[SOGGA11] Cu13Co2 (space group C2/m) (remark: doubtful: it includes the strain energy of another functional's geometry): heat of formation = 0.14 eV atom⁻¹
[r²SCAN] GdPd2Al3 (space group P6/mmm): DOS near EF (about ±0.2 eV) = 0.419 states/eV per atom, spin polarization ratio near the Fermi energy = -9.06 %, largest single-site spin moment (m_max) = 6.844 μ_B
[HSE12] Sr2Ag2PSb (space group P-6m2), at 1 GPa (remark: doubtful): theoretical Eg (direct) = 0.524 eV
[BEEF-vdW] Ba2HfTaO6 (space group P4/mmm), (110) biaxial strain, ε = +1%: atomic volume = 14.7 Å^3/atom
[HSE06] 84R-SiC: atomic volume = 10.3 Å^3/atom [experimental value: volume = 10.36 Å³/atom (diffraction)]
[r²SCAN] Ga2Al3P5 (space group R3m), uniaxial [11-20] strain of +3.6%: atomic volume = 20.8 Å^3/atom
[GGA-PBEsol] HfS3 (space group P21/m), under uniaxial strain of +1% in the [010] direction, other dimensions fixed: theoretical band gap Eg = 1.03 eV [experimental value: unstrained HfS3 (ZrSe3 type, P21/m): optical gap = 2.8 eV (optical absorption)]
[r²SCAN] rhombohedral perovskite LaAlO3, +1.5% shear, axes [0001] and [11-20]: strong-absorption edge at α = 10 × 10⁴ cm⁻¹ = 5.346 eV, R(589 nm) = 12.80 %, n at 589 nm = 2.114, k at 589 nm = 0.000, n at 193 nm = 2.374, k at 193 nm = 0.955 [experimental value: unstrained LaAlO3 (R-3c): refractive index = 2 (at 1240 nm, spectroscopic ellipsometry)]
[GLLB-SC] PbSnSeTe (space group P63mc): electron band mass = 0.33 m_0
[optB88-vdW] Ga6AsSb5 (space group R3): theoretical band gap Eg = 0.00 eV
[GGA-PBEsol] Cd7STe6 (space group I-4m2): heat of formation = -0.40 eV atom⁻¹
[PBEsol+DMFT] NbCoNO (space group P4/nmm): max. long-lived d moment (PM state) = 0.259 μ_B, largest unscreened (instantaneous) d-shell local moment = 1.493 μ_B, m*/m_band = 1.395
[v2-sregTM] Mg2FeIr4Ge3 (space group P-4m2): DOS near EF (about ±0.2 eV) = 0.435 states/eV per atom, spin polarization ratio near the Fermi energy = -6.44 %, largest single-site spin moment (m_max) = 2.831 μ_B
[SevenNet-0 (machine-learned potential)] MoPt5Cu4 (space group P4/mmm): bulk modulus B = 212 GPa
[SG4] NiHgC6N6 (space group Fm-3m) (remark: without LO-TO splitting): ω_max(Γ) = 2284 1/cm
[LDA] SbNO2Cl6 (space group Cmmm): theoretical band gap Eg = 0.54 eV